First-principles data

At the DFT (PBEsol) level, BeCd5Te6 [P3m1] shows a Voigt–Reuss–Hill shear modulus of 15.07 GPa, a Young's modulus (Voigt–Reuss–Hill average) of 40.54 GPa, an elastic stiffness coefficient c<sub>11</sub> of 61.33 GPa, an elastic stiffness coefficient c<sub>12</sub> of 33.99 GPa and an elastic stiffness coefficient c<sub>13</sub> of 29.78 GPa.
According to HSE06 hybrid DFT, monoclinic ordered TaRuSi<sub>0.5</sub>Ge<sub>0.5</sub> [Pm, No. 6] has an E<sub>f</sub> of -0.33 eV/atom.
At the DFT (PBEsol) level, tetragonal lanthanum cobalt platinum silicide (LaCoPtSi<sub>2</sub>) [P4/nmm, No. 129] (↑↓↑↓ spin stacking of (100) planes) (remark: doubtful) shows a mean density of states in a window of roughly ±0.2 eV centred on E<sub>F</sub> of 0.704 states/eV per atom, a largest local magnetic moment (spin contribution) of 0.000 Bohr magnetons and a near-E<sub>F</sub> spin polarization of 15.10 %.
According to DFT (PBEsol), orthorhombic TiNiAl<sub>4</sub> intermetallic [I2<sub>1</sub>2<sub>1</sub>2<sub>1</sub>, No. 24] has an E<sub>f</sub> of -0.31 eV/atom.
At the DFT (PBEsol) level, Li2AlBSe4 [I-4] (remark: without LO-TO splitting) shows a highest phonon wavenumber at q = 0 (without LO–TO splitting) of 569 cm^-1.
At the DFT (PBEsol) level, greenockite (cadmium sulfide) shows a lowest q = 0 optical phonon frequency ν<sub>opt</sub> (minus sign if imaginary) of 44.11 cm^-1.
At the PBEsol+DMFT level, rhombohedral Sc<sub>4</sub>IrCoFe<sub>2</sub> intermetallic [R-3m, No. 166] shows a largest persistent d-electron local moment in the paramagnet of 0.569 Bohr magnetons, a maximum short-time (τ = 0) d-shell moment of 1.731 Bohr magnetons and a quasiparticle mass enhancement of 1.461.
At the DFT (PBEsol) level, BaCa2Sn [Cmcm] shows an E<sub>f</sub> of -0.49 eV/atom.
At the DD-r2SCANH level, rhombohedral sulfur shows a calculated bandgap of 4.12 eV. When S (Fddd) is measured, the band gap is 2.65 eV (298 K).
According to r2SCAN meta-GGA, PdAu4Ag3 [I4/mmm] (+1.2% biaxial strain in the (001) plane) has a volume of 17.1 Å³ per atom.
At the r2SCAN meta-GGA level, monoclinic NiPt intermetallic [P2/m, No. 10] shows a mean density of states in a window of roughly ±0.4 eV centred on E<sub>F</sub> of 0.964 states/eV per atom, a near-E<sub>F</sub> spin polarization of -52.52 % and a largest local magnetic moment (spin contribution) of 0.916 Bohr magnetons. Experiment gives Ni0.5Pt0.5 (alloy, Fm-3m) an ordered moment of 0.28 μB (for Ni, magnetic diffuse neutron scattering).
According to r2SCAN meta-GGA, orthorhombic chromium monosilicide [P2<sub>1</sub>2<sub>1</sub>2<sub>1</sub>, No. 19] has a volume of 11.8 Å³ per atom. Experiment gives CrSi (P213) a volume of 12.33 Å³/atom (diffraction).